Simulation summary

compound, symmetry, case, theory, remark, result, experiment
zinc metasilicate, Pnma, -, GGA-PBEsol, -, cell volume per atom 8.3 Å³ per atom, ZnSiO3 (C2/c): volume = 11.05 Å³/atom (diffraction)
SiSSe, I2_12_12_1, -, GGA-PBEsol, -, calculated smallest direct gap 2.436 eV, -
AgC6, P6/mmm, -, GGA-PBEsol, -, lattice parameter a 4.250 Å; c lattice constant 5.984 Å; crystallographic density Dx 3.192 g/cm^3; mean distance to the closest neighbouring atom 1.686 Å, -
Mn2CoPd, P-6m2, -, rSCAN, not the ground state, total magnetic moment per atom 2.45 μB per atom, -
barium metastannate, R32, -, GGA-PBE, -, me* 0.34 mₑ, "BaSnO3 (cubic perovskite, Pm-3m): electron mass = 0.19 m_e (film, 1.6e+19 carriers per cm³, n-type doped)"
indium(II) telluride, P6_3/mmc, -, GGA-PBE, -, DOS near EF (about ±0.2 eV) 0.361 states/eV per atom; G_VRH 21.32 GPa; Hill Young's modulus EH 54.25 GPa; Poisson's ratio (Voigt–Reuss–Hill average) 0.273; polycrystalline longitudinal elastic wave velocity vl 3.247 km/s; polycrystalline shear wave velocity 1.815 km/s, -
HfTiN, Pmn2_1, -0.8% uniaxial strain parallel to [010], r²SCAN, -, longest N bond length in the first coordination shell 2.217 Å; strain averaged over the two transverse directions 0.341 %, -
barium iron tantalate, P4/mmm, -, r²SCAN, -, DOS near EF (about ±0.2 eV) 0.140 states/eV per atom; spin polarization P close to the Fermi level -58.50 %; highest spin magnetic moment among all atomic sites 3.939 Bohr magnetons, -
Na2La2Ti3O10, I4/mmm, +3% isotropic strain within the (001) plane, GGA-PBEsol, doubtful, directionally averaged hole effective mass (harmonic mean) 1.645 mₑ, -
HfTiS2Se2, -, "sheet, +0.8% uniaxial strain along a shortest lattice vector", PBEsol+SOC, -, calculated Eg 0.00 eV, -
Cd4HfSnO8, P2/m, -, PBE0@PBE, -, calculated smallest direct gap 3.118 eV, -
magnesium metagermanate, P4mm, -, PET-OMAD-S+D3(BJ) (machine-learned potential), -, cell volume per atom 11.1 Å³ per atom, "MgGeO3 (C2/c): volume = 10.88 Å³/atom (293 K, diffraction)"
KFe2S6, Fd-3m, -, PW91, not the ground state; doubtful: it includes the strain energy of another functional's geometry, ΔHf -0.20 eV atom⁻¹, -
Hf5S6Se4, Cm, -, PBE+D3(BJ), -, lattice parameter a 31.52 Å; b lattice parameter 3.650 Å; c lattice constant 5.927 Å; crystallographic density Dx 6.822 g/cm^3; mean distance to the closest neighbouring atom 2.566 Å; cell angle beta (conventional cell) 90.14 deg, -
Ta2Se5, C2/m, -, LAK, doubtful, DOS near EF (about ±0.2 eV) 0.053 states/eV per atom, -
TaWMo2Se8, P3m1, -1% isotropic strain within the (0001) plane, GFN1-xTB (tight binding), -, cell volume per atom 19.0 Å³ per atom, -
Zr2SnGeO8, I-42m, -, r²SCAN, -, G_VRH 74.97 GPa; Hill Young's modulus EH 201.6 GPa; c11 397.8 GPa; c12 168.0 GPa; c13 128.0 GPa, -
Hf3Zr2S3Se7, P3m1, -, r2SCAN+D3(BJ), -, directionally averaged hole effective mass (harmonic mean) 0.295 mₑ, -
Ag2Cd, I4/mmm, -0.75% biaxial strain in the (001) plane, vdW-DF-cx, -, DOS near EF (about ±0.2 eV) 0.286 states/eV per atom; total energy per atom referenced to zero strain 0.835 meV per atom; avg. in-plane stress (+ = tension) -0.748 GPa, -
InB5P6, Amm2, -, PBE+D3(BJ), -, cell volume per atom 16.8 Å³ per atom, -
InGaP2, Cm, -, GGA-PBEsol, -, cell volume per atom 22.6 Å³ per atom, -
NiAs-type platinum monobismuthide, -, at p = 4.5 GPa, GGA-PBEsol, -, relative volume variation -3.337 %, -
Ho2Mn3B6, Cmmm, -, GGA-PBE, -, lattice parameter a 7.433 Å; b lattice parameter 8.966 Å; c lattice constant 3.551 Å, -
BaSrZr2O6, P4/mmm, -, PET-MAD-S 1.6 (machine-learned potential), without LO-TO splitting, highest Γ-point phonon frequency 752 cm^-1, -
GeSi2O6, C222, -2% uniaxial strain parallel to [001], PET-OMat-S (machine-learned potential), -, cell volume per atom 14.8 Å³ per atom, -
aluminium antimonide, -, -, GGA-PBE, -, cell volume per atom 30.3 Å³ per atom, volume = 28.86 Å³/atom (diffraction)
B1 barium monosulfide, -, -, r²SCAN, -, cell volume per atom 33.1 Å³ per atom, volume = 32.58 Å³/atom (diffraction)
SnBiVTe4, R3m, -, rev-vdW-DF2, -, DOS near EF (about ±0.2 eV) 0.513 states/eV per atom; spin polarization P close to the Fermi level 87.53 %; highest spin magnetic moment among all atomic sites 2.155 Bohr magnetons, -
GaAlAs2, Pmn2_1, -, GGA-PBEsol, -, calculated smallest direct gap 0.945 eV, -
TaWMo2P4, Amm2, -1% isotropic strain within the (001) plane, r²SCAN, -, longest P bond length in the first coordination shell 2.492 Å; perpendicular strain ε⊥ along the (001) normal 0.832 %, -
TaMoS4, P-6m2, +1.2% isotropic strain within the (0001) plane, RPBE, -, DOS near EF (about ±0.2 eV) 0.387 states/eV per atom, -
BaSnHf2O6, P4/mmm, -, MACE-MPA-0 (machine-learned potential), without LO-TO splitting, highest Γ-point phonon frequency 766 cm^-1, -